DFT results

## tetragonal scheelite bismuth orthovanadate, under biaxial strain of -3% in the (110) plane
DFT-PBEsol results
static dielectric constant: 43.2
experiment: unstrained BiVO4 (C2/c): static permittivity 68 (polycrystal, microwave measurement at 5 GHz)

## Li3N [Pm-3m]
PBEsol on HSE06 bands + SOC results
electron mobility at 300 K (mean over directions): 509.6 cm²/(V s)
electron mobility at 300 K (along the stress): 509.6 cm²/(V s)
electron mobility at 300 K (across the stress, on average): 509.6 cm²/(V s)
hole mobility at 300 K (mean over directions): 28.78 cm²/(V s)
hole mobility at 300 K (along the stress): 28.78 cm²/(V s)
hole mobility at 300 K (across the stress, on average): 28.78 cm²/(V s)

## orthorhombic CsI5MgRb2 [Immm, orthorhombic]
HSE06+BSE results
binding energy of the lowest direct exciton: 0.725 eV
refractive index at 589 nm with excitons: 2.026

## monoclinic ordered Sn2.5Ge1.5C [Cm, monoclinic]
PET-OMat-S (machine-learned potential) results
remark: without LO-TO splitting
highest zone-center phonon frequency: 531 cm-1

## tetragonal BeBr4Li2 [I-42m, tetragonal]
PET-OMAD-S (machine-learned potential) results
elastic constant C44: 8.40 GPa
Poisson's ratio (Hill average): 0.341
longitudinal speed of sound in a polycrystal: 2.495 km/s
transverse speed of sound in a polycrystal: 1.225 km/s
elastic Debye temperature: 138.5 K

## trigonal CRuTiV [P-3m1, trigonal]
DFT-PBEsol results
formation energy: -0.51 eV/atom

## monoclinic Cs2F6LiNa3 [C2, monoclinic]
DFT-r2SCAN results
remark: doubtful
hole mass (harmonic mean over directions): 2.290 m_e

## tetragonal ordered Cs0.5K0.5HI2 [I422, tetragonal]
DFT-r2SCAN results
volume: 39.5 Å³/atom

## tetragonal ordered Ba0.5Sr0.5ZnSi0.75Ge0.25 [I4mm, tetragonal]
r²SCAN+SOC results
remark: doubtful
density of states within about 0.4 eV of the Fermi level: 0.171 states/eV per atom

## Ga4BP4Sb [R3m]
DFT-r2SCAN results
lowest optical phonon at the zone centre (negative if imaginary): 43.78 cm⁻¹

## Pb3HgTe4 [P4/mmm]
DFT (LDA) results
density of states within about 0.2 eV of the Fermi level: 0.428 states/eV per atom

## orthorhombic SiO2 (silicon(IV) oxide) [Pna21, orthorhombic]
DFT-PBEsol results
remark: without LO-TO splitting
highest zone-center phonon frequency: 1175 cm-1
experiment: SiO2 (P42/mnm): highest zone-centre phonon 966.2 cm⁻¹ (Raman)

## orthorhombic BeSe2Te2Zn3 [Pmm2, orthorhombic]
DFT-HSE06 results
calculated band gap: 2.34 eV

## tetragonal Mo3TaW2 [P4mm, tetragonal], in the Ti2TaMo3 lattice
DFT-PBEsol results
mean distance to the nearest neighbour: 2.726 Å
mean distance from the W site to its 14 nearest neighbours: 2.918 Å

## tetragonal AsCa4P2Rb [P4/mmm, tetragonal]
DFT-r2SCAN results
formation energy: -1.06 eV/atom

## Hf4GaPC2 [P-6m2]
PET-MAD-S 1.6 (machine-learned potential) results
bulk modulus: 156 GPa

## trigonal GeS (germanium(II) sulfide) [P3m1, trigonal], under biaxial strain of -1% in the (0001) plane
rev-vdW-DF2 results
volume: 23.3 Å³/atom
experiment: unstrained GeS (Pnma): volume 20.54 Å³/atom (diffraction)

## rhombohedral O6TiV3 [R3, rhombohedral]
DFT-PBEsol results
remark: doubtful
shear modulus (Hill average): 91.24 GPa
Young's modulus (Hill average): 243.3 GPa
highest zone-centre vibration of the computed cell: 610.5 cm⁻¹
energy of mixing from V2O3 and Ti2O3 in the R-3c structure: 8.005 meV/atom
Poisson's ratio (Hill average): 0.333
longitudinal speed of sound in a polycrystal: 8.432 km/s

## rhombohedral AuInLaPd [R3m, rhombohedral]
DFT-HSE06 results
density of states within about 0.2 eV of the Fermi level: 0.537 states/eV per atom
mean Fermi velocity: 6.426 10⁵ m/s

## orthorhombic I3N2RbSi2 [Pmmn, orthorhombic], in the RbC2N2I3 lattice
DFT-HSE06 results
calculated band gap: 0.00 eV

## orthorhombic Pd2Si (dipalladium silicide) [Immm, orthorhombic]
optB88-vdW results
density of states within about 0.2 eV of the Fermi level: 0.356 states/eV per atom
mean Fermi velocity: 8.078 10⁵ m/s
Drude plasma energy (mean over directions): 6.934 eV
Drude plasma energy (in the basal plane): 7.394 eV
Drude plasma energy (along c): 5.908 eV
resistivity times mean free path, ρλ (mean over directions): 9.089 10⁻¹⁶ Ω m²
experiment: Pd2Si (P-62m): plasma energy 2.8 eV (Drude fit to optical constants)

## cubic Br3Ca3P [Pm-3m, cubic], -1% uniaxial strain parallel to [001]
DFT (LDA) results
lowest optical phonon at the zone centre (negative if imaginary): 33.48 cm⁻¹

## tetragonal In2TiZn [P4/mmm, tetragonal]
DFT (LDA) results
calculated band gap: 0.00 eV

## rhombohedral Al2La2Te [R-3m, rhombohedral]
DFT-PBEsol results
density of states within about 0.2 eV of the Fermi level: 0.434 states/eV per atom
shear modulus (Hill average): 41.61 GPa
Young's modulus (Hill average): 102.5 GPa
elastic constant C11: 127.4 GPa
elastic constant C12: 34.05 GPa
elastic constant C13: 43.90 GPa

## TiAg2Ga [P63/mmc]
SevenNet-l3i5 (machine-learned potential) results
remark: without LO-TO splitting
highest zone-center phonon frequency: 199 cm-1

## triclinic AlHSe [P1, triclinic], in the GaSeH lattice
HISS results
calculated band gap: 2.73 eV

## monoclinic Ga2Na2O2SSe [Pm, monoclinic], under biaxial strain of +2% in the (001) plane
DFT-HSE06 results
calculated smallest direct gap: 3.579 eV

## orthorhombic CNTi2 [Pmmn, orthorhombic]
DFT-HSE06 results
remark: doubtful: it includes the strain energy of another functional's geometry
formation energy: -1.48 eV/atom

## trigonal ordered ZnS0.5Te0.5 [P3m1, trigonal]
DFT-r2SCAN results
lowest optical phonon at the zone centre (negative if imaginary): 30.14 cm⁻¹

## rhombohedral GdNaSe2 [R-3m, rhombohedral], under biaxial strain of -0.8% in the (0001) plane
PET-OMat-S (machine-learned potential) results
energy relative to the unstrained cell: 1.023 meV/atom
mean in-plane stress, positive in tension: -0.771 GPa

## orthorhombic ZnZrO3 (zinc zirconate) [Pnma, orthorhombic]
DFT-HSE06 results
calculated band gap: 4.85 eV

## rhombohedral ordered Ge0.625Sn0.375 [R3m, rhombohedral]
DFT-HSE06 results
density of states within about 0.2 eV of the Fermi level: 0.030 states/eV per atom